Computed values

| crystal | symmetry | case | functional | remark | result | measured |
|---|---|---|---|---|---|---|
| Mo$_4$Se$_3$S$_5$ | Cm, no. 8 | - | LDA | - | calculated largest energy gap near the Fermi level 0.655 eV; calculated occupied-unoccupied gap 0.655 eV | - |
| PbTi$_3$O$_8$ | Cmmm, no. 65 | aluminum substituting for lead, 1 out of 4 | r2SCAN+rVV10 | - | calculated largest energy gap near the Fermi level 1.555 eV; calculated occupied-unoccupied gap 0.000 eV | - |
| Ba$_6$SiGeO$_{10}$ | I$\bar{4}$2m, no. 121 | neutral oxygen vacancy (next to 1 Si), 36-atom supercell | RPBE | - | calculated largest energy gap near the Fermi level 2.268 eV; calculated occupied-unoccupied gap 2.268 eV | - |
| Sn3GeO8 | P2/m | neutral O vacancy (site 1 of 4), 24-atom cell | HSE06@PBE | - | calculated largest energy gap near the Fermi level 0.986 eV; calculated occupied-unoccupied gap 0.986 eV | - |
| SnS$_2$ | I4$_1$/amd, no. 141 | - | PBE | - | calculated largest energy gap near the Fermi level 1.187 eV; calculated occupied-unoccupied gap 1.187 eV | SnS2 (CdI2 type, berndtite, P-3m1): band gap = 2.2 eV |
| Mo2SeTe3 | P3m1 | S substituting for Se, 1 in 4 | PBE0@PBE | - | calculated largest energy gap near the Fermi level 1.606 eV; calculated occupied-unoccupied gap 1.606 eV | - |
| K$_2$NaGaAs$_2$ | C2/c, no. 15 | lead substituting for gallium, 1 out of 4 | HSEsol | doubtful | calculated largest energy gap near the Fermi level 0.395 eV; total spin moment m$_s$ of the cell 0.994 Bohr magnetons | - |
| CdZnNbVO$_7$ | P1, no. 1 | aluminum substituting for cadmium, 1 out of 4 | PBE | - | calculated largest energy gap near the Fermi level 2.442 eV; calculated occupied-unoccupied gap 0.128 eV | - |
| 6H-ZnS | - | neutral sulfur interstitial, 36-atom supercell | optB88-vdW | - | calculated largest energy gap near the Fermi level 1.519 eV; calculated occupied-unoccupied gap 1.519 eV | undoped ZnS (6H, P63mc): band gap = 3.84 eV |
| calcite LuBO$_3$ | R$\bar{3}$c, no. 167 | germanium substituting for boron, 1 out of 6 | PBE0@PBE | doubtful | calculated largest energy gap near the Fermi level 2.783 eV | - |
| Na$_2$ScCPO$_7$ | P2$_1$/m, no. 11 | germanium substituting for phosphorus, 1 out of 4 | LDA | - | calculated largest energy gap near the Fermi level 4.391 eV; calculated occupied-unoccupied gap 0.000 eV | - |
| Sn$_3$N$_4$ | P31c, no. 159 | - | PBE | - | calculated largest energy gap near the Fermi level 0.344 eV; calculated occupied-unoccupied gap 0.344 eV | Sn3N4 (γ, spinel, Fd-3m): band gap = 1.55 eV |
| ScBi$_2$SbTe$_6$ | - | lead substituting for bismuth (site 2 of 2) in a sheet, 1 out of 4 | r2SCAN+rVV10 | - | calculated largest energy gap near the Fermi level 1.129 eV; calculated occupied-unoccupied gap 0.000 eV | - |
| monoclinic ZrO$_2$ | P2$_1$/c, no. 14 | neutral oxygen vacancy (3-fold site), 24-atom supercell | HSE06@PBE | - | calculated largest energy gap near the Fermi level 3.820 eV; calculated occupied-unoccupied gap 1.500 eV | undoped ZrO2 (P21/c): band gap = 5.5 eV |
| corundum-type In$_2$O$_3$ | R$\bar{3}$c, no. 167 | tin substituting for indium, 1 out of 12 | PBE | - | calculated largest energy gap near the Fermi level 0.623 eV; calculated occupied-unoccupied gap 0.000 eV | undoped In2O3 (corundum (α), R-3c): optical gap = 3.7 eV |
| InGa$_3$Al$_2$N$_6$ | Cm, no. 8 | neutral nitrogen interstitial, 24-atom supercell | HSE06@PBE | - | calculated largest energy gap near the Fermi level 2.015 eV; calculated occupied-unoccupied gap 2.015 eV; total spin moment m$_s$ of the cell 1 Bohr magnetons; largest on-site spin moment 0.218 Bohr magnetons | - |
| CsAuSe | Cmcm, no. 63 | neutral gold vacancy, 24-atom supercell | PBEsol | - | calculated largest energy gap near the Fermi level 1.761 eV; calculated occupied-unoccupied gap 0.000 eV | - |
| Y$_2$ScInN$_4$ | I$\bar{4}$m2, no. 119 | titanium substituting for indium, 1 out of 4 | PBE | - | calculated largest energy gap near the Fermi level 0.851 eV; calculated occupied-unoccupied gap 0.000 eV | - |
| MgSc2GeO6 | P21/c | F substituting for O (site 1 of 3), 1 in 24 | HSE06 | - | calculated largest energy gap near the Fermi level 3.921 eV; calculated occupied-unoccupied gap 1.637 eV; total spin moment m$_s$ of the cell 1 Bohr magnetons; largest on-site spin moment 0.131 Bohr magnetons | - |
| MoSSe | P3m1, no. 156 | - | optB88-vdW | - | calculated largest energy gap near the Fermi level 0.549 eV; calculated occupied-unoccupied gap 0.549 eV | MoSSe (P3m1): optical gap = 1.78 eV (film, 1 layer, 0 K, photoluminescence of the neutral exciton) |
| LiCr3O8 | Pnnm | - | HSE03 | not the ground state | calculated largest energy gap near the Fermi level 2.555 eV; calculated occupied-unoccupied gap 2.555 eV; largest on-site spin moment 2.392 Bohr magnetons | - |
| WMo$_3$SeTe$_7$ | P3m1, no. 156 | - | HSE06 | - | calculated largest energy gap near the Fermi level 0.964 eV; calculated occupied-unoccupied gap 0.964 eV | - |
| CuTaO3 | Cmcm | - | r²SCAN | doubtful: it relaxed to a cell whose proportions differ from the given one's by over 8% | calculated largest energy gap near the Fermi level 1.554 eV; calculated occupied-unoccupied gap 1.554 eV | CuTaO3 (R-3c): band gap = 2.23 eV (powder, diffuse reflectance) |
| Mg$_2$STe | P3m1, no. 156 | neutral tellurium vacancy, 36-atom supercell | HSE06 | - | calculated largest energy gap near the Fermi level 2.202 eV; calculated occupied-unoccupied gap 2.202 eV | - |